First-principles data

We ran r²SCAN+U on orthorhombic V3O4 [Fdd2] and found that its magnetic moment is 0.00 μ_B/atom.
We ran HSE06 on tetragonal PdBa4F10 [I4/m] (without spin polarization) and found that its computed minimum direct band gap is 4.54 eV and its volumetric mass density is 5.10 g/cm3.
When BaAl2O4 [P-62c] is calculated with r²SCAN, the computed minimum direct band gap is 4.43 eV. Experiment gives BaAl2O4 (P63) an optical gap of 6.5 eV (roughly, at 10 K, by ultraviolet excitation spectroscopy, on a powder).
When tetragonal Al4Mn8Y [I-4m2] is calculated with r²SCAN, the E_form is -0.20 eV per atom.
When LaCl [Fm-3m] is calculated with GGA-PBE, the magnetic moment is 0.00 μ_B/atom.
We ran r²SCAN on triclinic Lu2O5S [P-1] and found that its volumetric mass density is 7.89 g/cm3, its energy relative to competing phases is 35 meV per atom and its cohesive energy Ec is 6.17 eV per atom.
When orthorhombic AlCuPt [Pnma] is calculated with r²SCAN, the volumetric mass density is 11.69 g/cm3, the cohesive energy Ec is 5.09 eV per atom and the density of states at the Fermi energy is 0.27 per eV per atom.
When trigonal CoSrO2 [P3121] is calculated with r²SCAN+U, the volume per atom is 15.2 Å3/atom.
We ran r²SCAN on hexagonal Pt2Ni3Y [P6/mmm] and found that its volumetric mass density is 11.82 g/cm3, its energy relative to competing phases is 57 meV per atom, its cohesive energy Ec is 5.46 eV per atom and its density of states at the Fermi energy is 0.67 per eV per atom.
We ran r²SCAN on cubic AlV6Ge [Pm-3] and found that its volume per atom is 13.5 Å3/atom.
When trigonal Be2TiC2 [P-3m1] is calculated with r²SCAN, the magnetic moment is 0.00 μ_B/atom.
When tetragonal FeCu2SiSe4 [I-42m] is calculated with r²SCAN, the E_form is -0.38 eV per atom.
When cubic MnMg3O4 [Pm-3m] is calculated with r²SCAN, the largest local moment is 4.08 μ_B, the volume magnetization μ0M is 0.00 T and the energy advantage of parallel spin alignment over the best alternative arrangement is -119 meV per magnetic atom.
We ran r²SCAN on hexagonal PdNa [P63/mmc] and found that its magnetic moment is 0.00 μ_B/atom.
We ran r²SCAN on tetragonal Al3Mn2Si2 [I4/mmm] and found that its E_form is -0.17 eV per atom.
We ran r²SCAN+U on cubic MoLiO2 [Fd-3m] and found that its largest local moment is 1.70 μ_B, its volume magnetization μ0M is 0.00 T and its energy advantage of parallel spin alignment over the best alternative arrangement is -260 meV per magnetic atom.
When filled skutterudite Fe4UP12 is calculated with r²SCAN, the shear modulus G is 132 GPa and the E is 314 GPa.
We ran a test of r²SCAN+U's magnetic order (no splitting calculated) on Fe2VO5 [C2/c] and found that its HSE06 mean altermagnetic band splitting is 0.000 eV.
When tetragonal Mn2Ca3Si3O12 [I41/a] is calculated with r²SCAN+U, the shear modulus G is 64 GPa and the E is 167 GPa.
When Cu2InGaS4 [I-4] is calculated with GGA-PBE, the volume per atom is 20.5 Å3/atom.
When monoclinic VLiO3 [C2/c] is calculated with r²SCAN+rVV10, the computed minimum direct band gap is 2.85 eV. When VLiO3 (C2/c) is measured, the band gap is 3.1 eV (powder, 295 K, diffuse reflectance).
We ran GGA-PBE on orthorhombic CrMnLiO4 [Imma] and found that its E_form is -1.98 eV per atom.
We ran HSE06 on cubic InAs [F-43m] and found that its computed minimum direct band gap is 0.35 eV. Experimentally, it has a band gap of 0.36 eV (zinc blende).
We ran HSE06 on tetragonal TiLaLiO4 [P4/nmm] and found that its computed band-gap energy is 4.05 eV.